Calculated properties

[G0W0 with the Wannier-Mott model (from r²SCAN)] orthorhombic Ga2MgP4Si (space group Pmn21, no. 31) (remark: with the binding by the Wannier-Mott model): computed G0W0+BSE optical gap = 2.42 eV, lowest zero-momentum exciton energy EX (G0W0/BSE) = 2.42 eV
[G0W0 with the Wannier-Mott model (from r²SCAN)] monoclinic Al2Ge5O13 (space group P2/m, no. 10) (remark: with the binding by the Wannier-Mott model): computed G0W0+BSE optical gap = 4.76 eV, lowest zero-momentum exciton energy EX (G0W0/BSE) = 4.76 eV
[G0W0 with the Bethe-Salpeter equation (from r²SCAN)] rhombohedral ordered In1.5Al0.5O3 (space group R-3, no. 148) (remark: estimated for the indirect exciton, with the direct one at 3.74 eV): computed G0W0+BSE optical gap = 3.58 eV
[G0W0 with the Wannier-Mott model (from r²SCAN)] monoclinic Al34H6N36 (space group Cm, no. 8) (remark: with the binding by the Wannier-Mott model): computed G0W0+BSE optical gap = 5.46 eV, lowest zero-momentum exciton energy EX (G0W0/BSE) = 5.51 eV
[G0W0 with the Bethe-Salpeter equation (from r²SCAN)] CrVO4-type InPO4 (space group Cmcm) (remark: estimated for the indirect exciton, with the direct one at 5.53 eV): computed G0W0+BSE optical gap = 5.23 eV; vs lab value: band gap = 3.8 eV
[G0W0 with the Bethe-Salpeter equation (from r²SCAN)] CaAl2ThO6 (space group P21/m): computed G0W0+BSE optical gap = 7.03 eV, lowest zero-momentum exciton energy EX (G0W0/BSE) = 7.12 eV, computed exciton binding energy included in the optical gap = 0.46 eV
[G0W0 with the Bethe-Salpeter equation (from r²SCAN)] LaTiTaO6 (space group P312): computed G0W0+BSE optical gap = 4.74 eV, lowest zero-momentum exciton energy EX (G0W0/BSE) = 4.82 eV, computed exciton binding energy included in the optical gap = 0.90 eV
[G0W0 with the Bethe-Salpeter equation (from r²SCAN)] trigonal zirconium oxide (ZrO2) (space group P-3m1, no. 164) (remark: estimated for the indirect exciton, with the direct one at 5.69 eV): computed G0W0+BSE optical gap = 5.11 eV; vs lab value: ZrO2 (P21/c): band gap = 5.5 eV
[G0W0 with the Bethe-Salpeter equation (from r²SCAN)] rhombohedral BBr7F4GaRb7 (space group R3m, no. 160): computed G0W0+BSE optical gap = 5.29 eV, lowest zero-momentum exciton energy EX (G0W0/BSE) = 5.29 eV, computed exciton binding energy included in the optical gap = 1.27 eV
[G0W0 with the Bethe-Salpeter equation (from r²SCAN)] triclinic Sn2(AsO4)(PO4)(OH)2·2H2O (space group P1, no. 1): computed G0W0+BSE optical gap = 5.95 eV, lowest zero-momentum exciton energy EX (G0W0/BSE) = 5.97 eV, computed exciton binding energy included in the optical gap = 0.83 eV
[G0W0 with the Bethe-Salpeter equation (from r²SCAN)] orthorhombic AlO4Sb (space group Pna21, no. 33): computed G0W0+BSE optical gap = 4.50 eV, lowest zero-momentum exciton energy EX (G0W0/BSE) = 4.50 eV, computed exciton binding energy included in the optical gap = 0.33 eV
[G0W0 with the Bethe-Salpeter equation (from r²SCAN)] ThTiO4 (space group I41/a) (remark: estimated for the indirect exciton, with the direct one at 5.10 eV): computed G0W0+BSE optical gap = 4.96 eV